Calculated properties

compound	symmetry	functional	remark	energy of formation [eV/atom]	measured
sanbornite (BaSi2O5)	-	PBE+D3	-	-3.0	formation enthalpy -2553.1 kJ/mol (298 K)
CsInCl3	I4/m	revPBE+D3	-	-1.6	-
BaCuB2O5	C2	BLYP	-	-2.3	-
Pb3Bi(PO4)3	Cc	r2SCAN+D4	-	-2.1	-
BaZnP2O7	P-1	r2SCAN+D4	-	-2.7	-
chalcopyrite LiGaTe2	-	PBE	-	-0.6	-
ScAlO3 perovskite	Pnma	HSEsol	-	-3.5	-
B27-TiB	-	PET-MAD (a learned potential that was trained on r2SCAN), at its own relaxed structure and not DFT's	-	-0.9	formation enthalpy -160.25 kJ/mol, or -0.83044 eV/atom (298 K)
LaNiC2	Amm2	r2SCAN+rVV10	-	-0.4	-
sperrylite (PtAs2)	-	revPBE+D3	-	-0.5	formation enthalpy -176 kJ/mol (give or take 0.051, at 298 K, from decomposition pressures by torsion effusion)
LaAu2Ge2	I4/mmm	r2SCAN+D4	-	-0.6	-
B4 ZnO	-	PBE0	-	-1.6	formation enthalpy -348.28 kJ/mol (298.15 K)
Th7Rh3	P63mc	r2SCAN+rVV10	-	-0.6	formation enthalpy -757.3 kJ/mol (hexagonal, 298 K)
Hg2SO4	P2/c	vdW-DF3-opt2	-	-1.0	formation enthalpy -741.99 kJ/mol (298 K)
antifluorite Na2Se	-	revTPSS	-	-1.1	formation enthalpy -343 kJ/mol (cubic, 298 K)
C14 NbFe2	-	HSE06	-	0.0	formation enthalpy -61.4 kJ/mol (C14)
beta-SrCN2	-	r2SCANh	-	-1.0	SrCN2 (phase not stated): formation enthalpy -72.5 kcal/mol (298 K)
CdI2-type TiCl2	P-3m1	LAK	it relaxed far from the starting structure	-1.9	formation enthalpy -515.5 kJ/mol (298.15 K)
IrSn2	Fm-3m	revPBE+D3	-	-0.3	-
ZrCl4	P2/c	LDA	-	-2.0	formation enthalpy -981 kJ/mol (298 K)
LaNi	Cmcm	r2SCAN	-	-0.3	formation enthalpy -49.6 kJ/mol (298 K, high temperature calorimetry)
NbMn2	P6_3/mmc	r2SCANh	-	0.1	formation enthalpy -45.04 kJ/mol (C14 Laves, MgZn2-type, 298 K, drop isoperibolic calorimetry in Ni bath)
B3 BeTe	-	HSEsol	-	-0.5	-
VMoO5	P4/n	PBE0	-	-2.2	-